SevenNet-l3i5 (machine-learned potential) gives the (100) surface plane of BeO (beryllium oxide) (#136) (film 11.5 angstroms in thickness) a γ_surf of 0.77 J/m².
PBE predicts that a (001)-cut slab of Cu2Sb (dicopper antimonide) (~12 Å thick, outermost Sb replaced by Sn) has a workfunction of 4.34 eV.
rVV10 gives a nanosheet of In5GaSe6 (#8) (1-layer) a cleavage energy of 0.32 J/m².
PBEsol gives the ordered In0.5Al0.5P(010) surface (#8) (film 4.0 angstroms in thickness) an ionization potential (IP) of 5.81 eV.
r²SCAN predicts that a neutral Cu vacancy (V_Cu) in stannite Cu2CdSnTe4 (supercell size: 32 atoms) has a calculated largest eigenvalue gap in the neighborhood of the Fermi level of 0.310 eV and a calculated ε(lowest unoccupied) − ε(highest occupied) of 0.000 eV.
HSE06 predicts that YGa2N3 (#156) has a calculated largest eigenvalue gap in the neighborhood of the Fermi level of 2.386 eV and a calculated ε(lowest unoccupied) − ε(highest occupied) of 2.386 eV.
PET-OMAD-S (machine-learned potential) predicts that ordered CdAs1.5P0.5 (#5) has an atomic volume of 23.9 Å^3/atom.
rev-vdW-DF2 predicts that Te substituting for I (Te_I) in NbSbI (#187) (25% Te doping) has an a of 3.475 angstrom, a c-axis length of 14.66 angstrom, an average distance from the dopant site to its 3 nearest neighbors of 2.762 angstrom and a lattice volume change on a per-atom basis of 0.433 %.
PBEsol+D3(BJ) predicts that Al4As3P (P-43m) (remark: doubtful) has a mean electronic dielectric constant ε∞ of 9.108 and a mean long-wavelength refractive index of 3.018.
LDA predicts that FeCo2Zn (#123) has a density of states within about 0.2 eV of the Fermi energy of 0.853 states/eV per atom, a ⟨vF⟩ of 2.677 10⁵ m/s, a spin polarisation of the electronic states near the Fermi level of -53.41 % and a largest local spin magnetic moment μ_spin of 2.790 μ_B.
PBE gives beta-InGaO3 an a of 13.21 angstrom, a b of 3.264 angstrom and a c-axis length of 6.086 angstrom.
HSEsol gives CuCrS2 (R3m) a calculated bandgap of 1.08 eV. As measured, CuCrS2 (R3m) has a band gap of 0.83 eV (nanostructure, UV-vis-NIR absorption).
PET-OMat-S (machine-learned potential) predicts that NaAg3I4 (#215) has a bulk modulus B of 21 GPa.
PBE gives a neutral N interstitial (N_i) in Hf3Ge3N8 (#146) (28-atom supercell, referenced to the pure elements) (remark: doubtful: it includes the strain energy of another functional's geometry) a defect formation energy of 1.69 eV.
PBE gives the (10-10) surface of Na2AgSn (P63/mmc) (12.6 Å film) a γ_surf of 0.51 J/m².
r²SCAN gives the (010) surface of Ge2SeTe (Cm) (12.1 Å film) a calculated smallest direct gap of 1.003 eV.
PBE+D3(BJ) predicts that As (arsenic) (#64) has a density of states within about 0.4 eV of the Fermi energy of 0.125 states/eV per atom.
LDA predicts that a neutral Mo vacancy in MoSSe (Pnma) (24-atom cell, from the pure elements) (remark: doubtful: it includes the strain energy of another functional's geometry) has a defect formation energy of 5.67 eV.
PBEsol gives the MgCo2(10-10) surface (#194) (film 8.2 angstroms in thickness) a γ_surf of 1.77 J/m².
PBE predicts that TiReGe (#157) has a density of states within about 0.4 eV of the Fermi energy of 0.307 states/eV per atom.
r2SCAN+D4 predicts that P substituting for Se (P_Se) in BiSbSeTe2 (#160) (1 in every 7 substituted) has a calculated largest eigenvalue gap in the neighborhood of the Fermi level of 0.245 eV and a calculated ε(lowest unoccupied) − ε(highest occupied) of 0.000 eV.
PBE gives the (110) surface of zinc-blende GaP (F-43m) (7.7 Å film) a calculated smallest direct gap of 1.848 eV. In experiments on bulk GaP (F-43m), the smallest direct gap is 2.77 eV (298 K, spectroscopic ellipsometry).
PBE predicts that the fluorite-type platinum dialuminide(111) surface (#225) (film 10.2 angstroms in thickness) (remark: doubtful: it includes the strain energy of another functional's geometry) has a γ_surf of 1.20 J/m².
PBEsol gives BaTaO3 (Pm-3m) an atomic volume of 13.6 Å^3/atom.